Simulation summary

Q: What does r²SCAN give for Np2Cr2C3 (C2/m)?
A: The light transmittance τv of a layer of thickness 10 nm under daylight illumination is 21 %, the localized surface plasmon resonance quality factor −ε1/ε2 at 633 nm is 0.00, the reflectivity at 633 nm is 56 %, the absolute reflectance anisotropy between polarizations at 633 nm is 5 points, the imaginary part of the interband dielectric function averaged over 800–2500 nm is 40.4 and the average C_abs/V of a small sphere in water (λ = 700–1350 nm) is 3.6 μm² per μm³.

Task: estimate the r2SCAN+rVV10 result for Ga1 Ge2 Sb1 Te6 (P312).
Answer: formation energy -0.13 eV/atom

Task: estimate the HSE result for Al1 As4 Ga1 Ge1 Hg1 (P222) (remark: without spin-orbit coupling).
Answer: calculated bandgap energy 0.11 eV

Q: What does r²SCAN give for Co3GeSi5 (P-3m1)?
A: The plasma frequency anisotropy ωp,mid/ωp,max along the principal axes is 1, the flat-surface solar absorptance is 43 %, the light transmittance τv of a layer of thickness 10 nm under daylight illumination is 53 %, the localized surface plasmon resonance quality factor −ε1/ε2 at 555 nm is 0.00, the reflectivity at 555 nm is 28 % and the absolute reflectance anisotropy between polarizations at 555 nm is 0 points.

Experimentally, InSb (F-43m) has a work function of 4.77 eV (300 K, photoelectric emission).
Task: estimate the r2SCAN+rVV10 result for a super-Cmcm InSb(100) slab.
Answer: WF 4.27 eV

Task: estimate the r2SCAN+U result for Cu2Ti2SnO8 (C2/m).
Answer: volume per atom 11.6 Å^3/atom

Task: estimate the r²SCAN result for Cd1 Co5 In10 (P2/m).
Answer: formation energy 0.04 eV/atom

Q: What does r2SCAN+U give for MgMnTi3O8 (Pmn21)?
A: The volume per atom is 11.7 Å^3/atom.

Q: What does r²SCAN give for Ba1 Rb1 Se3 Y1 (C2/m)?
A: The volume per atom is 32.6 Å^3/atom.

Q: What does r2SCAN+rVV10 give for Br8 Pb1 Tl6 (R-3)?
A: The bulk modulus is 21 GPa.

Q: What does r2SCAN+rVV10 give for Li1 Sb2 Se4 (Fd-3m)?
A: The shear modulus of elasticity is 7 GPa and the Young's modulus E is 21 GPa.

Task: estimate the GGA-PBEsol result for Bi4 Te1 (P-3m1).
Answer: magnetization M 0.00 μB/atom

Q: What does derived from displacements and Berry phases for the dielectric response (r2SCAN+U) give for Gd2CuTiO6 (P21/m)?
A: The average polar-mode frequency ⟨ω⟩ is 160 cm⁻¹.

Q: What does HSE06 with spin-orbit coupling where it matters, averaged at 300 K, over all directions give for Be3 P2 (Cmmm) (carriers: holes)?
A: The avg. mh* at the HSE06 level is 0.39 m_e.

Q: What does r2SCANh, of the electrons alone, at long wavelengths give for Ga1 La1 O6 Pb1 Ti1 (R3)?
A: The birefringence magnitude is 0.018 and the refractive index n is 2.343.

Task: estimate the HSE result for Bi1 Br3 (R-3c).
Answer: calculated bandgap energy 2.37 eV

Q: What does r²SCAN give for Sb1 Se1 (Cmce) (element: Sb)?
A: The mean Sb 3d5/2 core-level shift due to screening is 0.41 eV.

Task: estimate the r2SCAN+D4 result for As1 Pt6 Sb1 Te2 (R3m).
Answer: density 13.37 g cm⁻³, formation energy ΔEcp relative to the most competing phases 56 meV per atom and electronic density of states at the Fermi level N(EF) 0.35 per eV per atom

Q: What does r2SCAN+rVV10 give for a Hg1 O2 Zn1(110) slab (I-4m2) (remark: may be polar)?
A: The specific surface energy is 1.29 J/m^2.

Q: What does r²SCAN give for Ge1 Mo6 Ru1 (Pm-3) (remark: the magnetic order is undecided)?
A: The largest site-resolved magnetic moment is 0.21 μ_B, the μ0M is 0.04 T, the magnitude of the spin polarization at the Fermi level is 22 % and the lowest energy among non-FM spin configurations, referenced to FM is 3 meV per magnetic atom.

Task: estimate the HSE result for ErWB4 (Pbam) (remark: 4f levels left out).
Answer: calculated bandgap energy 0.42 eV

As measured, KTaO3 (Pm-3m) has a thermal conductivity of 13.1 W/(m K) (300 K).
Task: estimate the GGA-PBEsol result for KTaO3 (Pm-3m) (temperature: 300, grain: 20).
Answer: PBEsol phonon thermal conductivity in the c direction at room temperature from the Boltzmann transport equation 11.66 W m⁻¹ K⁻¹

Task: estimate the PET-OMat, by classical dynamics at 300 K result for Bi4Ta6Nb12O13 (P4/mmm) (temperature: 1600).
Answer: linear thermal expansivity at room temperature by molecular dynamics using a universal machine-learned force field 7.9 10⁻⁶/K

Q: What does r2SCAN's bands fitted to HSE06's (with spin-orbit coupling) give for O5 Pb2 W1 (C2/m) (temperature: 900, bands: hse06, carriers: electrons, doping: 19)?
A: The energy gap Eg of the band structure used, at the HSE06+SOC level is 3.88 eV.